Calculated properties

## cesium cadmium triiodide (CsCdI3) (#221)
BLYP results
density of electronic states g(E) within roughly 0.2 eV on either side of the Fermi level: 0.502 states/eV per atom
modulus of rigidity (Hill average): 6.72 GPa
modulus of elasticity (Hill average): 17.53 GPa
elastic stiffness c11: 24.47 GPa
elastic stiffness c12: 10.13 GPa
elastic stiffness c44: 6.44 GPa

## Nb3MoO8 (#65)
r²SCAN results
remark: doubtful: the cells may be in different spin or electronic states, so their differences needn't come from the stated change
density of electronic states g(E) within roughly 0.4 eV on either side of the Fermi level: 0.263 states/eV per atom
near-EF spin polarization: -42.11 %
largest local magnetic moment (spin contribution): 1.993 Bohr magnetons

## Na2Fe2F7 (#44)
PBE+U results
ΔHf: -2.80 eV per atom

## SiO2 (Imma), -0.8% biaxial strain in the (100) plane
non-SCC DFTB (tight binding) results
lowest optical-branch frequency at the BZ center (negative for an imaginary mode): -93.52 1/cm

## wurtzite AlP (P63mc), on the lattice of GaP
GGA-PBEsol results
hole conductivity effective mass (directional harmonic mean): 0.439 mₑ

## GdLaRh2Hg4 (#63)
PBE+U results
ΔHf: -0.39 eV per atom

## ordered Ga0.2Al0.8P0.6As0.4 (#44), (001) plane strained biaxially by +3%
PBE0@PBE results
calculated band gap: 2.53 eV

## vacancy-ordered double perovskite cesium hexachlorotellurate, (001) plane strained biaxially by -2%
GGA-PBEsol results
average volume per atom: 30.9 Å³/atom
measured: unstrained Cs2TeCl6 (Fm-3m): volume 31.65 Å³/atom (diffraction)

## AlNbO4 (P-4m2)
r²SCAN results
remark: doubtful: it includes the strain energy of another functional's geometry
ΔHf: -2.82 eV per atom

## LiNbO2 (P63/mmc), -2.4% uniaxial strain along [0001]
GGA-PBEsol results
lattice parameter a: 2.896 angstrom
c-axis lattice parameter: 10.13 angstrom
ρ: 5.949 g/cc
average distance from each atom to its closest neighbor: 2.087 angstrom
shortest center-to-vertex distance in the Li coordination polyhedron: 2.076 angstrom
longest Li–X distance (X = first-shell neighbor): 2.076 angstrom
measured: unstrained LiNbO2 (hexagonal, P63/mmc): a = 2.906, c = 10.447 Å (X-ray powder diffraction)

## cubic dititanium carbide, (110) plane strained biaxially by +0.8%
GFN1-xTB (tight binding) results
strain energy Es: 1.957 meV/atom
mean in-plane stress σ∥ (positive = tensile): 2.514 GPa

## TeSeO6 (#191), lattice parameters set to WSeO6 values
DFT-LDA results
remark: doubtful
density of electronic states g(E) within roughly 0.4 eV on either side of the Fermi level: 0.277 states/eV per atom

## Al4P3N (#215)
GGA-PBEsol results
lowest optical-branch frequency at the BZ center (negative for an imaginary mode): 145.1 1/cm

## Ag6AlPb (Pmm2)
MACE-MPA-0 (machine-learned potential) results
ΔHf: 0.02 eV per atom

## PtNi3 (#12)
GGA-PBE results
density of electronic states g(E) within roughly 0.2 eV on either side of the Fermi level: 1.571 states/eV per atom
near-EF spin polarization: -72.77 %
largest local magnetic moment (spin contribution): 0.741 Bohr magnetons

## Ni3Pd (#12)
GGA-PBE results
density of electronic states g(E) within roughly 0.2 eV on either side of the Fermi level: 1.490 states/eV per atom
near-EF spin polarization: -79.12 %
largest local magnetic moment (spin contribution): 0.741 Bohr magnetons

## WReO6 (#123), 3 GPa
GGA-PBEsol results
lattice parameter a: 5.325 angstrom
c-axis lattice parameter: 3.764 angstrom
ρ: 7.252 g/cc
average distance from each atom to its closest neighbor: 1.869 angstrom
shortest center-to-vertex distance in the O coordination polyhedron: 1.861 angstrom
longest O–X distance (X = first-shell neighbor): 1.904 angstrom

## ZrSiO4 (Cmmm)
AM05 results
average volume per atom: 10.3 Å³/atom
measured: ZrSiO4 (I41/amd): volume 10.99 Å³/atom (diffraction)

## Li2InSb (#123), (001) plane strained biaxially by +0.8%
GGA-PBEsol results
remark: doubtful: the k-mesh, or the interpolation on it, may be too coarse
c-axis lattice parameter: 6.957 angstrom
ρ: 5.201 g/cc
average distance from each atom to its closest neighbor: 2.951 angstrom
shortest center-to-vertex distance in the Sb coordination polyhedron: 2.940 angstrom
longest Sb–X distance (X = first-shell neighbor): 2.940 angstrom
strain along the (001) plane normal: -0.573 %

## rock-salt yttrium mononitride (#225), uniaxial strain ∥ [110]: +0.8%
GGA-PBEsol results
strain energy Es: 0.792 meV/atom
σ (uniaxial, tension positive): 2.426 GPa

## Ga2AlN3 (#156)
PET-MAD-S 1.6+D3(BJ) (machine-learned potential) results
elastic stiffness c44: 101.9 GPa
Poisson's ratio (Voigt–Reuss–Hill average): 0.251
theoretical Vickers hardness (Hv, empirical model): 17.84 GPa
longitudinal sound velocity vl (polycrystalline): 8.214 km s⁻¹
S-wave velocity of the polycrystalline material: 4.737 km s⁻¹
Debye temperature derived from elastic moduli: 705.0 K

## Sr2HfRuO6 (#12)
MACE-MPA-0 (machine-learned potential) results
bulk elastic modulus: 157 GPa

## cristobalite-like boron phosphate
vdW-DF-cx results
calculated band gap: 7.64 eV

## tetragonal NbRu
GGA-PBE results
lowest optical-branch frequency at the BZ center (negative for an imaginary mode): 132.4 1/cm